First-principles data

TM predicts that the (001) surface of WIr2Al8 (Immm) (11.0 Å film) has a density of states within about 0.2 eV of the Fermi energy of 0.384 states/eV per atom.
r²SCAN predicts that the (10-10) BaGa5 surface (No. 191) (d_slab = 7.9 Å) has a WF of 4.06 eV.
r²SCAN predicts that the (100) surface of Nb4SiBi2 (I4/mcm) (10.5 Å film) has a surface formation energy of 1.39 J m⁻².
r²SCAN gives CoPt2Ni (No. 8) a unit-cell parameter a of 5.398 angstrom, a unit-cell parameter b of 5.398 angstrom and a c lattice constant of 11.25 angstrom.
PET-MAD-S 1.6 (machine-learned potential) gives a neutral Sn vacancy in BaCuSn (P63/mmc) (24-atom cell, from the pure elements) an energy of formation of 1.68 eV.
HSE06 predicts that a (001)-oriented film of CoSe2 (with a thickness of about 10 Å) has a WF of 5.74 eV.
LDA gives the (100) Zr4N3 surface (No. 139) (d_slab = 6.8 Å) (remark: doubtful: it includes the strain energy of another functional's geometry) a surface formation energy of 1.97 J m⁻².
TASK predicts that neutral antisite Sc on the Hf sublattice in ScHf2Co4Si4 (No. 12) (33 atoms/cell) has a density of states within about 0.4 eV of the Fermi energy of 0.573 states/eV per atom.
PBEsol gives a neutral In monovacancy (next to 10 Ag and 2 Sb) in Ag10In3SnSb2 (No. 6) (relative to the pure elements, supercell of 32 atoms) an energy of formation of 0.85 eV.
SevenNet-0+D3(BJ) (machine-learned potential) predicts that a substitutional Pb impurity at the Sn site (site 1 of 2) in HfZrSn2Se8 (No. 156) (1 of 6 replaced) has a substitutional energy of 0.91 eV.
PBEsol gives the (11-20) Ti2CoAl surface (No. 160) (d_slab = 8.5 Å) a mean nearest-neighbor separation of 2.378 angstrom, a distance between the top and bottom atomic planes of the slab of 7.053 angstrom and a minimum distance between any two atoms of 2.179 angstrom.
HSE12 predicts that a neutral S monovacancy (site 3 of 5) in a sheet of Sn2PtS5Se (27 atoms/cell) (remark: doubtful) has an ionization energy of 6.30 eV.
OFR2 predicts that a substitutional Zr impurity at the Ca site in ordered Sr0.5Ca0.5Si2 (No. 119) (1 of 5 replaced) has a density of states within about 0.4 eV of the Fermi energy of 0.299 states/eV per atom.
HSE06 predicts that a substitutional W impurity at the Mo site in Nb2MoRu (No. 225) (1 of 8 replaced) has a density of states within about 0.4 eV of the Fermi energy of 0.299 states/eV per atom.
PBEsol predicts that a neutral S vacancy in Na6S2O9 (I4/mmm) (34-atom cell) has a net spin magnetization integrated over the cell of 6.001 μ_B and a largest single-site spin moment (m_max) of 1.215 μ_B.
PBEsol gives neutral antisite Rh on the Sc sublattice (site 3 of 3) in Sc5Rh4Sn (No. 123) (relative to the pure elements, supercell of 40 atoms) (remark: doubtful) an energy of formation of 1.42 eV.
PBEsol predicts that Ta5Au (No. 65) has a density of states within about 0.4 eV of the Fermi energy of 0.897 states/eV per atom.
r²SCAN+SOC predicts that a substitutional Ta impurity at the Ca site (14-fold site) in SrCa8Mg4 (No. 12) (1 of 16 replaced) (remark: doubtful: it includes the strain energy of another functional's geometry) has a substitutional energy of 3.72 eV.
LDA predicts that RuRh5Pd2 (I4/mmm) has a density of states within about 0.4 eV of the Fermi energy of 1.306 states/eV per atom.
r²SCAN gives a neutral Au monovacancy in Zr2PdAu (No. 123) (relative to the pure elements, supercell of 32 atoms) an energy of formation of 2.44 eV.
PET-OMat-S (machine-learned potential) gives Cd3Y3PtCu2 (P-62m) a bulk modulus K of 77 GPa.
LDA gives a neutral Sb monovacancy in Ti2SbS (No. 160) (52 atoms/cell) a density of states within about 0.4 eV of the Fermi energy of 0.725 states/eV per atom.
HSE06 gives a substitutional Lu impurity at the Y site (next to 1 Sc, 8 Y and 4 Zn) in Y2ScZn (No. 99) (1 of 16 replaced) a density of states within about 0.4 eV of the Fermi energy of 0.906 states/eV per atom.
LDA gives the (100) TiV2Mn surface (No. 71) (d_slab = 8.8 Å) a magnetization M of 0.32 μB/atom.
r²SCAN gives Mg2Sc2Ir4B (No. 139) a unit-cell parameter a of 6.023 angstrom and a c lattice constant of 7.525 angstrom.
HISS gives NaSr4B3N6 (No. 229) a polycrystalline P-wave velocity of 6.096 km/s, a polycrystalline transverse sound velocity of 3.459 km/s and an elastic-constant Debye temperature TD of 462.7 K.
MACE-MPA-0 (machine-learned potential) gives CoPtNiAl (No. 160) (remark: without LO-TO splitting) a highest Γ-point phonon frequency of 331 cm-1.
HISS predicts that NiAu4Cu3Sn4 (No. 47) has a density of states within about 0.4 eV of the Fermi energy of 0.265 states/eV per atom.
PBEsol predicts that YbF3 (Pnma) has a unit-cell parameter a of 6.069 angstrom, a unit-cell parameter b of 6.759 angstrom, a c lattice constant of 4.624 angstrom, a density ρ of 8.056 g/cm3, a mean nearest-neighbor separation of 2.211 angstrom and a minimum distance between any two atoms of 2.161 angstrom. Measurements on YbF3 (Pnma) find a = 6.217, b = 6.785, c = 4.432 Å (orthorhombic beta-YF3 type, 293 K, Pnma setting, X-ray diffraction, on the paper's own axes) and a density of 8.2 g/cm³ (293 K).
LDA predicts that the (010) orthorhombic Cd2SnO4 surface (d_slab = 9.9 Å) has a surface formation energy of 1.18 J m⁻².
r²SCAN predicts that a neutral Pd-on-Sc antisite in ScPtPdZn (I-4m2) (32-atom cell, from the pure elements) has an energy of formation of 1.64 eV.
r²SCAN predicts that a neutral H interstitial in Ir3PtAl4 (P4/mmm) (32-atom cell) has a density of states within about 0.4 eV of the Fermi energy of 0.187 states/eV per atom.